Calculated properties

[PET-OMat-S (machine-learned potential)] TaW2Mo2C5 (space group P-6m2): mean atomic volume = 10.7 Å3/atom
[DFT (PBEsol)] rock-salt PbSe (space group Fm-3m), at 1.5 GPa: mean atomic volume = 27.7 Å3/atom [lab value: PbSe (Fm-3m) at ambient pressure: volume 28.45 Å³/atom (120 K, diffraction)]
[DFT (PBE)] SrPbZr2O6 (space group Pmm2): mean atomic volume = 14.8 Å3/atom
[PET-OMat-S (machine-learned potential)] SnWO5 (space group Pmn21) (remark: doubtful): mean atomic volume = 14.6 Å3/atom
[DFT (PBE)] B11 TiAg, +0.8% biaxial strain parallel to (110): mean atomic volume = 17.7 Å3/atom [lab value: unstrained TiAg (P4/mmm): volume 17.17 Å³/atom (diffraction)]
[PET-MAD-S 1.6+D3(BJ) (machine-learned potential)] monoclinic InSe, +2.4% biaxial strain parallel to (001): mean atomic volume = 26.6 Å3/atom
[DFT (PBE)] SrBiO2I (space group Cmcm), +1% biaxial strain parallel to (010): mean atomic volume = 24.3 Å3/atom [lab value: unstrained SrBiO2I (Cmcm): volume 22.80 Å³/atom (diffraction)]
[DFT (PBE)] Si3Ge5 (space group P-43m): mean atomic volume = 22.5 Å3/atom
[MACE-MPA-0+D3(BJ) (machine-learned potential)] SnGeSiN4 (space group P2_1/m), -3% biaxial strain parallel to (001): mean atomic volume = 12.7 Å3/atom
[MACE-MPA-0 (machine-learned potential)] Nb3TiO8 (space group C2/m), -3% biaxial strain parallel to (001): mean atomic volume = 11.6 Å3/atom
[PET-OMat-S+D3(BJ) (machine-learned potential)] ordered In0.25Ga0.75N (space group P-4m2): mean atomic volume = 12.5 Å3/atom
[DFT (PBEsol)] Co4C2AsCl (space group P-6m2), under an applied pressure of 8 GPa: mean atomic volume = 10.2 Å3/atom
[PET-OMat-S (machine-learned potential)] KGdIr2Se6 (space group P4/mmm), +2.4% biaxial strain parallel to (001): mean atomic volume = 24.5 Å3/atom
[DFT (PBE)] Mn2Pt2GaBi (space group R3m), ferromagnetic (0001) sheets with alternating magnetization: mean atomic volume = 20.1 Å3/atom
[DFT (PBEsol)] Mg3Na2P2S (space group P4/mmm), -1.6% biaxial strain parallel to (001): mean atomic volume = 18.3 Å3/atom
[DFT-LDA] mäkinenite (NiSe): mean atomic volume = 14.9 Å3/atom [lab value: NiSe (P63/mmc): volume 15.55 Å³/atom (diffraction)]